Simulation summary

* cubic RuSe₂ (ruthenium diselenide) in Pa-3: PBE0@PBE computed direct gap Eg,dir 1.756 eV
* marcasite-type iron diphosphide: DFT-PBEsol computed direct gap Eg,dir 0.663 eV
* rhombohedral NaBiS₂ (sodium bismuth sulfide) in R-3m: DFT-PBE computed direct gap Eg,dir 1.627 eV; vs measured: NaBiS2 (alloy, Fm-3m): band gap 1.4 eV (nanostructure, optical absorption)
* zincblende gallium(III) phosphide: GW (G₀W₀@PBEsol) computed direct gap Eg,dir 2.741 eV; vs measured: smallest direct gap 2.78 eV (298 K, at zone centre)
* ZB indium(III) phosphide, under 8 GPa pressure: DFT-PBEsol computed direct gap Eg,dir 1.056 eV; vs measured: InP (sphalerite, F-43m) at ambient pressure: band gap 1.35 eV (at Γ)
* wurtzite magnesium telluride: optB88-vdW computed direct gap Eg,dir 2.570 eV; vs measured: band gap 3.49 eV (β, wurtzite, direct)
* rutile zinc difluoride: DFT-PBE computed direct gap Eg,dir 3.474 eV; vs measured: band gap 7.0 eV
* trigonal SrCd₂P₂ in P-3m1, lattice fixed to that of SrZn₂P₂: DFT-PBEsol computed direct gap Eg,dir 0.937 eV